Simulation summary

Compound	Space group	Case	observed	Theory	Result
tetragonal YRh3P	I4mm	-	-	HSEsol+SOC	density of states within about 0.2 eV of the Fermi energy 0.341 states/eV per atom
Ag2InGaSe4	I-4	-	-	PBEsol	ΔE_f -0.4 eV/atom
tetragonal gallium sesquiselenide	I41md	+2.4% biaxial strain parallel to (001), zero out-of-plane strain	unstrained Ga2Se3 (F-43m): refractive index 2.7 (Wemple-DiDomenico fit to the index from reflectance below the gap); unstrained Ga2Se3 (phase not stated): electronic permittivity 8.9	r²SCAN	lowest Γ-point phonon frequency excluding acoustic modes (imaginary reported as negative) 45.90 cm⁻¹; average high-frequency dielectric constant 5.330; long-wavelength index of refraction (isotropic average) 2.309; birefringence Δn (n_e − n_o) -0.088
wurtzite-kesterite CZSiS	-	-	-	r²SCAN	smallest first-neighbour distance of zinc 2.318 Å; maximum first-shell Zn–neighbour separation r_max 2.342 Å